AlB2-type VB2; GGA-PBEsol; elastic constant C13: 133.7 GPa; elastic constant C33: 514.1 GPa; elastic constant C44: 242.5 GPa; Poisson's ratio (Hill average): 0.168; longitudinal speed of sound in a polycrystal: 11.07 km/s; transverse speed of sound in a polycrystal: 6.995 km/s
VMoC2 (R3m, #160); GGA-PBEsol; elastic constant C13: 203.9 GPa; elastic constant C33: 312.2 GPa; elastic constant C44: 50.82 GPa; Drude plasma energy (mean over directions): 4.636 eV; Drude plasma energy (in the basal plane): 4.610 eV; Drude plasma energy (along c): 4.688 eV
NbHfB2 (R-3m, #166); GGA-PBEsol; elastic constant C13: 152.6 GPa; elastic constant C33: 329.3 GPa; elastic constant C44: 170.4 GPa; Drude plasma energy (mean over directions): 6.065 eV; Drude plasma energy (in the basal plane): 6.129 eV; Drude plasma energy (along c): 5.935 eV
MgCN2 (R-3m); GGA-PBEsol; elastic constant C13: 60.44 GPa; elastic constant C33: 382.1 GPa; elastic constant C44: 2.87 GPa; Poisson's ratio (Hill average): 0.385
IrPtRuNb (P4mm, #99); GGA-PBEsol; elastic constant C13: 199.6 GPa; elastic constant C33: 453.7 GPa; elastic constant C44: 103.7 GPa; Drude plasma energy (mean over directions): 5.406 eV; Drude plasma energy (in the basal plane): 6.168 eV; Drude plasma energy (along c): 3.403 eV
ordered In0.25Al0.75P (R3m, #160); GGA-PBEsol; elastic constant C13: 44.60 GPa; elastic constant C33: 155.9 GPa; elastic constant C44: 36.36 GPa; Poisson's ratio (Hill average): 0.281; Vickers hardness (empirical estimate): 6.272 GPa; longitudinal speed of sound in a polycrystal: 6.668 km/s
AlRuTi2 (P4/mmm, #123); r²SCAN; elastic constant C13: 139.8 GPa; elastic constant C33: 193.3 GPa; elastic constant C44: 84.34 GPa; Poisson's ratio (Hill average): 0.331; longitudinal speed of sound in a polycrystal: 6.325 km/s; transverse speed of sound in a polycrystal: 3.176 km/s
Al2GaSb2As (I-4m2, #119); BLYP+D3; elastic constant C13: 37.93 GPa; elastic constant C33: 81.83 GPa; elastic constant C44: 44.07 GPa; Poisson's ratio (Hill average): 0.236; Vickers hardness (empirical estimate): 5.093 GPa; longitudinal speed of sound in a polycrystal: 4.765 km/s
Cd2STe (R-3m); GGA-PBEsol; elastic constant C13: 52.08 GPa; elastic constant C33: 100.2 GPa; elastic constant C44: 32.57 GPa; Poisson's ratio (Hill average): 0.328; longitudinal speed of sound in a polycrystal: 3.867 km/s; transverse speed of sound in a polycrystal: 1.957 km/s
rutile GeO2 (P4_2/mnm, #136); GGA-PBEsol; elastic constant C13: 166.8 GPa; elastic constant C33: 533.4 GPa; elastic constant C44: 142.2 GPa; Poisson's ratio (Hill average): 0.258; longitudinal speed of sound in a polycrystal: 8.152 km/s; transverse speed of sound in a polycrystal: 4.659 km/s; vs observed: C13 187.4 GPa (rutile structure, 298 K), C33 599.4 GPa (single crystal, ultrasonics), C44 161.5 GPa (single crystal, ultrasonics), Poisson's ratio 0.26 (tetragonal), longitudinal speed of sound 8.56 km/s (rutile, 293 K, Hill average of single-crystal elastic constants, ultrasonic pulse), transverse speed of sound 4.902 km/s (rutile, 293 K, Hill average of single-crystal elastic constants, ultrasonic pulse)
AlTiN2 (P-4m2, #115); GGA-PBEsol; elastic constant C13: 155.1 GPa; elastic constant C33: 288.2 GPa; elastic constant C44: 98.29 GPa; Poisson's ratio (Hill average): 0.316; longitudinal speed of sound in a polycrystal: 9.059 km/s; transverse speed of sound in a polycrystal: 4.695 km/s
CuAl (R-3m, #166); GGA-PBEsol; elastic constant C13: 70.31 GPa; elastic constant C33: 271.6 GPa; elastic constant C44: 51.78 GPa; Poisson's ratio (Hill average): 0.331; longitudinal speed of sound in a polycrystal: 5.656 km/s; transverse speed of sound in a polycrystal: 2.843 km/s